Simulation summary

Crystal  Symmetry  measured  Theory  Result
tetragonal ordered Cd0.75Zn0.25Te  I-42m, tetragonal  -  HSE06 with spin-orbit coupling  bandgap calculated using HSE06 with SOC 1.52 eV; energy separation between the VBM and the split-off band in HSE06 0.959 eV; VB-edge spin splitting Δv from HSE06 0.000 meV; coefficient of the k-linear term in the valence-band-edge spin splitting calculated with HSE06 0.02 eV Å; relative weight of the Rashba component in the HSE06 valence-band-edge spin texture 0.00 %; HSE06 spin-splitting energy ΔE at the CBM 0.000 meV
monoclinic SnCdSbP  Cc, monoclinic  -  HSE06 with spin-orbit coupling  bandgap calculated using HSE06 with SOC 0.49 eV; energy separation between the VBM and the split-off band in HSE06 0.450 eV; VB-edge spin splitting Δv from HSE06 23 meV; coefficient of the k-linear term in the valence-band-edge spin splitting calculated with HSE06 1.40 eV Å; relative weight of the Rashba component in the HSE06 valence-band-edge spin texture 77 %; HSE06 share of the spin texture along one axis near the VBM 91 %
rhombohedral ordered CdSe0.2S0.8  R3m, rhombohedral  -  HSE06 with spin-orbit coupling  bandgap calculated using HSE06 with SOC 1.59 eV; VB-edge spin splitting Δv from HSE06 0.000 meV; coefficient of the k-linear term in the valence-band-edge spin splitting calculated with HSE06 0.00 eV Å; relative weight of the Rashba component in the HSE06 valence-band-edge spin texture 0.00 %; HSE06 spin-splitting energy ΔE at the CBM 0.000 meV; HSE06 linear spin-splitting constant α_CBM 0.01 eV Å
BiMg4Ga7Sn4N16  I-4  -  HSE06 with spin-orbit coupling  bandgap calculated using HSE06 with SOC 0.47 eV; VB-edge spin splitting Δv from HSE06 0.000 meV; coefficient of the k-linear term in the valence-band-edge spin splitting calculated with HSE06 0.01 eV Å; relative weight of the Rashba component in the HSE06 valence-band-edge spin texture 0.00 %; HSE06 spin-splitting energy ΔE at the CBM 0.000 meV; HSE06 linear spin-splitting constant α_CBM 0.00 eV Å
monoclinic Ge4SiSe6  Cc, monoclinic  -  HSE06 with spin-orbit coupling  bandgap calculated using HSE06 with SOC 1.59 eV; VB-edge spin splitting Δv from HSE06 70 meV; HSE06 spin-splitting energy ΔE at the CBM 73 meV; valley splitting Δv of the valence band edge at the HSE06 level 0.000 meV; difference between the minimum direct gap and the fundamental gap (HSE06+SOC) 0.16 eV
orthorhombic inverse perovskite Ca3GeO  Pnma, orthorhombic  Ca3GeO (Imma): band gap 0.8 eV (powder, diffuse reflectance)  HSE06 with spin-orbit coupling  bandgap calculated using HSE06 with SOC 0.63 eV; energy separation between the VBM and the split-off band in HSE06 0.168 eV; VB-edge spin splitting Δv from HSE06 0.000 meV; coefficient of the k-linear term in the valence-band-edge spin splitting calculated with HSE06 0.00 eV Å; relative weight of the Rashba component in the HSE06 valence-band-edge spin texture 0.00 %; HSE06 spin-splitting energy ΔE at the CBM 0.000 meV
monoclinic Ga8Zn16AsO16N7  Pm, monoclinic  -  HSE06 with spin-orbit coupling  bandgap calculated using HSE06 with SOC 1.72 eV; VB-edge spin splitting Δv from HSE06 0.000 meV; coefficient of the k-linear term in the valence-band-edge spin splitting calculated with HSE06 0.04 eV Å; relative weight of the Rashba component in the HSE06 valence-band-edge spin texture 0.00 %; HSE06 spin-splitting energy ΔE at the CBM 0.000 meV; HSE06 linear spin-splitting constant α_CBM 0.00 eV Å
orthorhombic InF (indium monofluoride)  Pbcm, orthorhombic  -  HSE06 with spin-orbit coupling  bandgap calculated using HSE06 with SOC 0.92 eV; VB-edge spin splitting Δv from HSE06 0.000 meV; coefficient of the k-linear term in the valence-band-edge spin splitting calculated with HSE06 0.00 eV Å; relative weight of the Rashba component in the HSE06 valence-band-edge spin texture 0.00 %; HSE06 spin-splitting energy ΔE at the CBM 0.000 meV; HSE06 linear spin-splitting constant α_CBM 0.00 eV Å